Simulation summary

We ran PET-OMat-S (machine-learned potential) on Ge3C [No. 115] and found that its mean atomic volume is 17.4 Å3/atom.
When SrMgZn2F8 [No. 65] ((001)-plane biaxial strain: +1.6%) is calculated with PET-MAD-S 1.6 (machine-learned potential), the mean atomic volume is 13.3 Å3/atom.
When RbNaCdSe2 [No. 119] is calculated with r²SCAN, the mean atomic volume is 29.4 Å3/atom.
We ran r2SCAN+rVV10 on RuCoAl [No. 63] ((001)-plane biaxial strain: +0.8%) and found that its mean atomic volume is 12.9 Å3/atom.
We ran PET-OMat-S (machine-learned potential) on PtCu2Al [No. 216] and found that its mean atomic volume is 13.4 Å3/atom.
When InBi [P4/nmm] is calculated with r2SCAN+D3(BJ), the mean atomic volume is 30.5 Å3/atom. In the lab, InBi (P4/nmm) shows a volume of 29.88 Å³/atom (diffraction).
When ZnGaAlS2O2 [No. 5] ((001)-plane biaxial strain: +2%) is calculated with LDA, the mean atomic volume is 16.2 Å3/atom.
When AgTaF6 [P42/mcm] is calculated with SevenNet-0 (machine-learned potential), the mean atomic volume is 15.7 Å3/atom. Measurements on it find a volume of 14.98 Å³/atom (diffraction).
When Pd3Cu [No. 123] is calculated with HSE, the mean atomic volume is 14.3 Å3/atom.
We ran r²SCAN on Nb5Pb3 [No. 65] and found that its mean atomic volume is 20.3 Å3/atom.
We ran PET-OMat-S (machine-learned potential) on LaGaSe2 [No. 26] and found that its mean atomic volume is 25.3 Å3/atom.
We ran GGA-PBEsol on Sr2AgMg [No. 38] and found that its mean atomic volume is 33.8 Å3/atom.
We ran mBEEF on orthorhombic PtSi [No. 62] and found that its mean atomic volume is 14.6 Å3/atom. As measured, it has a volume of 14.95 Å³/atom (diffraction).
When SrCdO2 [No. 62] is calculated with GGA-PBEsol, the mean atomic volume is 14.8 Å3/atom.
When SnPtGe [No. 216] is calculated with r²SCAN, the mean atomic volume is 20.5 Å3/atom.
We ran PET-OMAD-S (machine-learned potential) on Sc4Nb4SnGe3 [No. 107] and found that its mean atomic volume is 19.2 Å3/atom.
When Sr3Ca3GeO8 [No. 12] is calculated with GGA-PBEsol, the mean atomic volume is 15.1 Å3/atom.
We ran MACE-MPA-0 (machine-learned potential) on CuHg2AlTe4 [I-42m] and found that its mean atomic volume is 32.7 Å3/atom.
When CsK2Rb2F5 [No. 12] is calculated with GGA-PBEsol, the mean atomic volume is 21.6 Å3/atom.
When Ca2MgNBi [No. 123] is calculated with LDA, the mean atomic volume is 20.2 Å3/atom.
When Ta3W2Ti [No. 35] is calculated with GGA-PBEsol, the mean atomic volume is 16.7 Å3/atom.
When TaVCo2Sb2 [P-4m2] is calculated with MACE-MPA-0 (machine-learned potential), the mean atomic volume is 17.0 Å3/atom.
When MnHgCl2 [No. 12] is calculated with r²SCAN, the mean atomic volume is 27.1 Å3/atom.
When MnAu2 [I4/mmm] is calculated with OFR2, the mean atomic volume is 16.2 Å3/atom.
When MoWPt10 [C2/m] is calculated with r²SCAN, the mean atomic volume is 15.3 Å3/atom.
When InGaAl2P4 [No. 111] is calculated with GGA-PBEsol, the mean atomic volume is 21.5 Å3/atom.
We ran rigid-ion Morse (force field) on ZrGeO4 [No. 65] and found that its mean atomic volume is 11.1 Å3/atom. Experiment gives ZrGeO4 (I41/a) a volume of 10.41 Å³/atom (diffraction).
When ScHfZr3 [Cm] is calculated with PET-OMAD-S (machine-learned potential), the mean atomic volume is 22.1 Å3/atom.
When Mg2SnZnO4 [No. 25] is calculated with GGA-PBEsol, the mean atomic volume is 11.8 Å3/atom.
When Ca2InGaN2 [No. 99] (under an applied pressure of 3 GPa) is calculated with GGA-PBEsol, the mean atomic volume is 16.1 Å3/atom.
When LaIr2SiAs [No. 107] is calculated with r²SCAN, the mean atomic volume is 18.0 Å3/atom.
When ZrRhPdAu [No. 47] is calculated with r2SCAN+SOC, the mean atomic volume is 16.2 Å3/atom.